Simulation summary

K2NaSbO4 (space group I-4) | MN12-SX | theoretical width of the largest electronic gap close to E$_F$: 4.464 eV | theoretical E$_{gap}$ (HOMO-LUMO): 4.464 eV
TeO$_3$ (space group R$\bar{3}$c) | RS-DDH | theoretical width of the largest electronic gap close to E$_F$: 3.435 eV | theoretical E$_{gap}$ (HOMO-LUMO): 3.435 eV [experimental value: band gap 3.1 eV (reanalysis of a published diffuse reflectance spectrum)]
hexagonal TiBaO$_3$ (space group P6$_3$/mmc) | r2SCAN+D3(BJ)-ATM | theoretical width of the largest electronic gap close to E$_F$: 2.248 eV | theoretical E$_{gap}$ (HOMO-LUMO): 2.248 eV [experimental value: TiBaO3 (perovskite, P4mm): band gap 3.22 eV]
h-BN (space group P6$_3$/mmc), B-site Ga, 3.12% Ga | rVV10 (remark: doubtful: the cell isn't fully relaxed) | theoretical width of the largest electronic gap close to E$_F$: 3.768 eV | theoretical E$_{gap}$ (HOMO-LUMO): 3.768 eV [experimental value: undoped BN (hexagonal, P63/mmc): band gap 6.4 eV (approximate)]
Ga5AlAs4Sb2 (space group Pmm2) | HSE06 hybrid DFT | theoretical width of the largest electronic gap close to E$_F$: 1.029 eV | theoretical E$_{gap}$ (HOMO-LUMO): 1.029 eV
Cu$_3$BaO$_4$ (space group Cmmm) | PBE0-1/3 (remark: doubtful) | theoretical width of the largest electronic gap close to E$_F$: 4.648 eV | theoretical E$_{gap}$ (HOMO-LUMO): 4.648 eV | highest spin magnetic moment among all atomic sites: 0.696 μ_B
PbCaSr$_2$Te$_4$ (space group P2/m), neutral missing Te atom (next to 1 Ca, 2 Pb and 3 Sr), 32-atom cell | HSE06 hybrid DFT | theoretical width of the largest electronic gap close to E$_F$: 1.290 eV | theoretical E$_{gap}$ (HOMO-LUMO): 1.290 eV
ZnCaSi$_2$O$_6$ clinopyroxene, Si-site Ge, 1 in 8 | DFT (PBEsol) | theoretical width of the largest electronic gap close to E$_F$: 3.823 eV | theoretical E$_{gap}$ (HOMO-LUMO): 3.823 eV
chalcopyrite MgGeP$_2$, Ge-site Rh, 1 in 8 | HSE12 (remark: doubtful) | theoretical width of the largest electronic gap close to E$_F$: 0.678 eV [experimental value: undoped MgGeP2 (sphalerite, F-43m): band gap 2.0 eV]
PbAgCsF$_6$ (space group P312), neutral missing F atom, 27-atom cell | DFT (PBEsol) (remark: doubtful) | theoretical width of the largest electronic gap close to E$_F$: 2.349 eV
rocksaline MoMgN$_2$, Mg-site Ru, 1 in 8 | GW (G0W0@PBEsol) | theoretical width of the largest electronic gap close to E$_F$: 0.888 eV | theoretical E$_{gap}$ (HOMO-LUMO): 0.888 eV
HfCaLi$_2$F$_8$ (space group I$\bar{4}$) | PBE0 | theoretical width of the largest electronic gap close to E$_F$: 10.25 eV | theoretical E$_{gap}$ (HOMO-LUMO): 10.25 eV
HgCd$_4$MgS$_6$ (space group Cm), neutral missing S atom (site 2 of 6), 36-atom cell | TASK | theoretical width of the largest electronic gap close to E$_F$: 2.358 eV | theoretical E$_{gap}$ (HOMO-LUMO): 2.358 eV
benitoite-type BaSi$_4$O$_9$, O-site Ge (2-fold site), 1 in 18 | DSH | theoretical width of the largest electronic gap close to E$_F$: 4.255 eV | theoretical E$_{gap}$ (HOMO-LUMO): 4.255 eV
OsFrF$_6$ (space group R$\bar{3}$) | HSE06 hybrid DFT | theoretical width of the largest electronic gap close to E$_F$: 3.709 eV | theoretical E$_{gap}$ (HOMO-LUMO): 3.709 eV | highest spin magnetic moment among all atomic sites: 1.744 μ_B
Cd5ZnS3Se3 (space group R3) | DD-r2SCANH | theoretical width of the largest electronic gap close to E$_F$: 2.189 eV | theoretical E$_{gap}$ (HOMO-LUMO): 2.189 eV
Zn$_6$CdMgO$_8$ (space group P3m1), neutral Cd on the Zn site (site 2 of 2), 32-atom cell | r2SCAN meta-GGA | theoretical width of the largest electronic gap close to E$_F$: 1.147 eV | theoretical E$_{gap}$ (HOMO-LUMO): 1.147 eV
HgCd$_5$S$_2$Te$_4$ (space group P3m1) | PBE0 | theoretical width of the largest electronic gap close to E$_F$: 1.419 eV | theoretical E$_{gap}$ (HOMO-LUMO): 1.419 eV
Sn$_3$ZrS$_6$Se$_2$ (space group P3m1), S-site As (site 4 of 6), 1 in 18 | DD-r2SCANH | theoretical width of the largest electronic gap close to E$_F$: 0.977 eV | theoretical E$_{gap}$ (HOMO-LUMO): 0.977 eV | net spin magnetic moment per cell: 1 μ_B | highest spin magnetic moment among all atomic sites: 0.411 μ_B
rhombohedral perovskite NbKO$_3$, O-site Si, 1 in 21 | HSE06 hybrid DFT | theoretical width of the largest electronic gap close to E$_F$: 1.427 eV | theoretical E$_{gap}$ (HOMO-LUMO): 1.242 eV | net spin magnetic moment per cell: 2 μ_B | highest spin magnetic moment among all atomic sites: 0.514 μ_B
AsSe2 (space group C2/m) | GW (G0W0@r2SCAN) | theoretical width of the largest electronic gap close to E$_F$: 0.920 eV | theoretical E$_{gap}$ (HOMO-LUMO): 0.920 eV
PtK$_3$H$_5$ (space group P4/mbm) | SCAN | theoretical width of the largest electronic gap close to E$_F$: 3.375 eV | theoretical E$_{gap}$ (HOMO-LUMO): 3.375 eV
ZnCu$_2$SiSTe$_3$ (space group Cm) | HSE06 hybrid DFT | theoretical width of the largest electronic gap close to E$_F$: 1.197 eV | theoretical E$_{gap}$ (HOMO-LUMO): 1.197 eV
MgCd4Te5 (space group R3m), Bi substituting for Te (site 4 of 5), 1 in 20 | DFT (PBEsol) (remark: doubtful: the moment doesn't fit the electron count, so bands are partly filled on this k-mesh) | theoretical width of the largest electronic gap close to E$_F$: 0.425 eV | theoretical E$_{gap}$ (HOMO-LUMO): 0.000 eV
MgTi2O5 (space group C2/c), V substituting for Ti, 1 in 12 | HSE06 hybrid DFT | theoretical width of the largest electronic gap close to E$_F$: 3.194 eV | theoretical E$_{gap}$ (HOMO-LUMO): 3.194 eV | net spin magnetic moment per cell: 1 μ_B | highest spin magnetic moment among all atomic sites: 0.795 μ_B [experimental value: undoped MgTi2O5 (Cmcm): band gap 3.6 eV (298 K)]
O1-NiO$_2$ (space group P$\bar{3}$m1) | DD-r2SCANH | theoretical width of the largest electronic gap close to E$_F$: 2.273 eV | theoretical E$_{gap}$ (HOMO-LUMO): 2.273 eV
ferroelectric NbLiO$_3$ (space group R3c), O-site S, 1 in 24 | r2SCAN0 (remark: doubtful: the cell isn't fully relaxed) | theoretical width of the largest electronic gap close to E$_F$: 4.252 eV | theoretical E$_{gap}$ (HOMO-LUMO): 4.252 eV [experimental value: undoped NbLiO3 (R3c): band gap 4.09 eV (UV absorption edge)]
InGa3N4 (space group R3m) | r2SCAN+rVV10 | theoretical width of the largest electronic gap close to E$_F$: 0.877 eV | theoretical E$_{gap}$ (HOMO-LUMO): 0.877 eV [experimental value: InGa3N4 (alloy, P63mc): band gap 2.55 eV (film, 105 nm, 295 K, optical transmission)]
BiAu$_5$S$_4$ (space group P$\bar{1}$) | HSE06 hybrid DFT | theoretical width of the largest electronic gap close to E$_F$: 0.718 eV | theoretical E$_{gap}$ (HOMO-LUMO): 0.718 eV
monoclinic VInO$_4$ (space group C2/m), In-site Ag (site 2 of 2), 1 in 4 | DFT (PBEsol) | theoretical width of the largest electronic gap close to E$_F$: 2.261 eV | theoretical E$_{gap}$ (HOMO-LUMO): 0.208 eV
Ga$_7$As$_5$Sb$_2$ (space group P1), neutral O interstitial, 28-atom cell | evGW0@r2SCAN | theoretical width of the largest electronic gap close to E$_F$: 1.143 eV | theoretical E$_{gap}$ (HOMO-LUMO): 1.143 eV
Mg3Nb2O7F (space group Cm), far pair | DSH (remark: doubtful) | theoretical width of the largest electronic gap close to E$_F$: 3.611 eV